Simulation summary

DFT (PBEsol) run on Y2InCu3O6 (No. 12) finished: density = 5.465 g/cm³, mean distance to the nearest neighbour = 1.919 Å, lattice constant a = 5.981 Å, lattice constant b = 10.36 Å, lattice constant c = 6.025 Å, β of the conventional cell = 109.4 °
DFT (PBEsol) run on VFeP (No. 216) finished: density = 6.205 g/cm³, mean distance to the nearest neighbour = 2.288 Å, lattice constant a = 5.283 Å, mean distance from the P site to its 4 nearest neighbours = 2.288 Å
DFT (PBEsol) run on VAlB (No. 63) finished: density = 4.560 g/cm³, mean distance to the nearest neighbour = 2.085 Å, lattice constant a = 3.061 Å, lattice constant b = 14.11 Å, lattice constant c = 2.992 Å, mean distance from the V site to its 6 nearest neighbours = 2.250 Å
DFT (PBEsol) run on B2 CoGa (No. 221) finished: density = 9.329 g/cm³, mean distance to the nearest neighbour = 2.459 Å, lattice constant a = 2.840 Å, mean distance from the Co site to its 8 nearest neighbours = 2.459 Å; vs observed: a = 2.883 Å (diffraction)
DFT (PBEsol) run on rock-salt lanthanum monosulfide, biaxially strained by -0.8% in the (001) plane finished: density = 5.887 g/cm³, mean distance to the nearest neighbour = 2.880 Å, shortest distance from S to its first shell of neighbours = 2.880 Å, longest distance from S to its first shell of neighbours = 2.908 Å, strain normal to the (001) plane = 0.163 %; vs observed: unstrained LaS (Fm-3m): density 5.61 g/cm³ (x-ray)
DFT (PBEsol) run on HfTiC (R3m) finished: density = 9.180 g/cm³, mean distance to the nearest neighbour = 2.156 Å, lattice constant a = 3.166 Å, lattice constant c = 14.90 Å, mean distance from the Hf site to its 3 nearest neighbours = 2.254 Å
DFT (PBEsol) run on Li8SeO3 (No. 221) finished: density = 2.454 g/cm³, mean distance to the nearest neighbour = 2.127 Å, lattice constant a = 4.980 Å, mean distance from O to its 8 nearest neighbours = 2.110 Å, mean distance from Se to its 8 nearest neighbours = 2.311 Å
DFT (PBEsol) run on copper (Cu), biaxially strained by +1.5% in the (001) plane finished: density = 9.271 g/cm³, mean distance to the nearest neighbour = 2.510 Å, shortest distance from Cu to its first shell of neighbours = 2.510 Å, longest distance from Cu to its first shell of neighbours = 2.557 Å, strain normal to the (001) plane = -2.282 %; vs observed: unstrained Cu (fcc, Fm-3m): density 8.9 g/cm³
r2SCAN meta-GGA run on beta-tin silicon (No. 141) finished: density = 3.053 g/cm³, mean distance to the nearest neighbour = 2.477 Å, lattice constant a = 4.769 Å, lattice constant c = 2.686 Å, shortest distance from Si to another atom = 2.477 Å; vs observed: Si (α): density 2.33 g/cm³ (298 K)
DFT (PBEsol) run on AgMo (P4/nmm) finished: density = 10.45 g/cm³, mean distance to the nearest neighbour = 2.668 Å, lattice constant a = 3.246 Å, lattice constant c = 6.152 Å, mean distance from the Ag site to its 8 nearest neighbours = 2.801 Å
DFT (PBEsol) run on tantalum phosphide (TaP) (No. 187) finished: density = 11.35 g/cm³, mean distance to the nearest neighbour = 2.519 Å, lattice constant a = 3.285 Å, lattice constant c = 3.316 Å, mean distance from the P site to its 6 nearest neighbours = 2.519 Å; vs observed: TaP (I41md): density 11.1 g/cm³
DFT (PBEsol) run on LiIrAl2 (No. 225) finished: density = 7.805 g/cm³, mean distance to the nearest neighbour = 2.596 Å, lattice constant a = 5.995 Å, mean distance from the Ir site to its 8 nearest neighbours = 2.596 Å; vs observed: a = 6.006 Å (diffraction)
DFT (PBEsol) run on Hg2Ge (Fm-3m) finished: density = 11.03 g/cm³, mean distance to the nearest neighbour = 2.851 Å, lattice constant a = 6.583 Å, mean distance from the Hg site to its 4 nearest neighbours = 2.851 Å
DFT (PBEsol) run on LuScP2O8 (I-4m2) finished: density = 5.168 g/cm³, mean distance to the nearest neighbour = 1.657 Å, lattice constant a = 6.702 Å, lattice constant c = 5.864 Å, mean distance from Lu to its 8 nearest neighbours = 2.268 Å, mean distance from Sc to its 8 nearest neighbours = 2.232 Å
DFT (PBEsol) run on PbGeSeTe (R3m) finished: density = 7.399 g/cm³, mean distance to the nearest neighbour = 2.912 Å, lattice constant a = 4.226 Å, lattice constant c = 21.17 Å, mean distance from the Ge site to its 6 nearest neighbours = 2.909 Å
r2SCAN meta-GGA run on cubic scandium nitride, biaxially strained by -3.6% in the (001) plane finished: density = 4.537 g/cm³, mean distance to the nearest neighbour = 2.168 Å, shortest distance from N to its first shell of neighbours = 2.168 Å, longest distance from N to its first shell of neighbours = 2.296 Å, strain normal to the (001) plane = 2.069 %; vs observed: unstrained ScN (B1, Fm-3m): density 4.21 g/cm³